Simulation summary

Q: What does DFT-HSE06 give for VPdGa (P6_3/mmc, #194) (remark: not the ground state; doubtful)?
A: The formation energy is -0.4 eV per atom.

Task: estimate the DFT-HSE06 result for Li2HgSiS3Se (Cm).
Answer: mean electron effective mass 0.24 electron masses

Q: What does DFT-PBEsol give for CuIn5S4Se4 (P-42m, #111)?
A: The hole mass (harmonic mean over directions) is 0.284 m_e, the shear modulus (Hill average) is 17.93 GPa, the Young's modulus (Hill average) is 45.81 GPa, the elastic constant C11 is 48.90 GPa and the elastic constant C12 is 30.79 GPa.

Q: What does DFT-PBEsol give for FeS (ferrous sulfide) (P-6m2, #187) (P = 3 GPa) (remark: not the ground state)?
A: The volume is 12 Å³ per atom.
As measured, FeS (P-62c) at ambient pressure has a volume of 15.10 Å³/atom (diffraction).

Q: What does DFT-r2SCAN give for MgCo2Pb (P4/mmm, #123)?
A: The elastic constant C13 is 107.0 GPa, the elastic constant C33 is 175.4 GPa, the elastic constant C44 is 78.78 GPa, the Poisson's ratio (Hill average) is 0.286, the longitudinal speed of sound in a polycrystal is 4.660 km/s and the transverse speed of sound in a polycrystal is 2.552 km/s.

Task: estimate the HSE06+D3(BJ) result for 1T-Nb2CS2.
Answer: calculated band gap 0.0 eV
Measurements on Nb2CS2 (MXene) find a band gap of 0 eV (a metal, no gap).

Task: estimate the DFT-PBEsol result for Fe2Co3 (P3m1) (-1% uniaxial strain along [0001]).
Answer: mean transverse strain 0.238 %

Q: What does DFT (LDA) give for Ir3PtAl4 (P2/m, #10) (remark: doubtful: it includes the strain energy of another functional's geometry)?
A: The formation energy is -0.8 eV per atom.

Task: estimate the optPBE-vdW result for MgCu2O3 (Pmmn) (+1% uniaxial strain along [100]).
Answer: volume 10 Å³ per atom
In experiments on unstrained MgCu2O3 (Pmmn), the volume is 9.94 Å³/atom (diffraction).

Q: What does PET-OMat-S (machine-learned potential) give for TaCr8 (I4/mmm)?
A: The elastic constant C44 is 87.07 GPa, the Poisson's ratio (Hill average) is 0.288, the longitudinal speed of sound in a polycrystal is 6.283 km/s, the transverse speed of sound in a polycrystal is 3.428 km/s and the elastic Debye temperature is 492.7 K.

Task: estimate the DFT-PBEsol result for hcp aluminum (P6_3/mmc, #194).
Answer: density of states within about 0.2 eV of the Fermi level 0.411 states/eV per atom, mean Fermi velocity 15.07 10⁵ m/s, shear modulus (Hill average) 22.80 GPa, Young's modulus (Hill average) 62.40 GPa, energy relative to the Pm-3n structure -48.26 meV/atom and Poisson's ratio (Hill average) 0.369
Measurements on Al (Fm-3m) find a shear modulus of 25.5 GPa (293 K, 99.99% purity), a Young's modulus of 69 GPa (wire) and a Poisson's ratio of 0.345 (293 K, isotropic aggregate).

Q: What does DFT-HSE06 give for Cd5SSe4 (I4/m, #87) (remark: doubtful)?
A: The calculated band gap is 0.5 eV.

Task: estimate the DFT-PBEsol result for PdSi3P4 (I-42m) (remark: doubtful: the gap is so narrow that the bands may be inverted).
Answer: hole mass (harmonic mean over directions) 0.245 m_e

Task: estimate the DFT-r2SCAN result for Ta3W2Mo4 (P-3m1) (remark: doubtful).
Answer: density of states within about 0.2 eV of the Fermi level 0.447 states/eV per atom

Task: estimate the DFT-r2SCAN result for rock-salt strontia.
Answer: calculated band gap 3.8 eV
As measured, SrO (Fm-3m) has a band gap of 5.7 eV.

Q: What does revTPSS give for CdPbTeO6 (P312)?
A: The calculated band gap is 0.0 eV.

Q: What does r2SCAN+D3(BJ) give for C10H12O8 (P-1, #2) (P = 1.5 GPa) (remark: doubtful)?
A: The hole mass (harmonic mean over directions) is 4.639 m_e.

Q: What does PBEsol+DMFT give for RuPtP (F-43m)?
A: The largest lasting moment of a d shell in the paramagnet is 0.046 μB, the largest instantaneous moment of a d shell is 1.458 μB and the mass enhancement of the quasiparticles is 1.104.

Q: What does PET-OMat-S (machine-learned potential) give for MnMo7 (P4/mmm, #123)?
A: The bulk modulus is 221 GPa.

Q: What does BEEF-vdW give for CoIr3Ga4 (Im-3m, #229)?
A: The formation energy is -0.3 eV per atom.

Task: estimate the vdW-DF3-opt1 result for Ca2GaO3Br (P4/nmm, #129) (P = 9 GPa).
Answer: calculated smallest direct gap 3.827 eV

Q: What does vdW-DF give for TiCo (Pm-3m, #221) ([111] axis strained uniaxially by -3.6%)?
A: The volume is 13 Å³ per atom.

Q: What does N12 give for Zr2IrRu3 (R-3m, #166) (in the unit cell of Zr2IrCo3)?
A: The calculated band gap is 0.0 eV.

Q: What does mBJ give for LiCrS2 (C2/m) (at 3 GPa)?
A: The net magnetic moment is 0.0 μB per atom.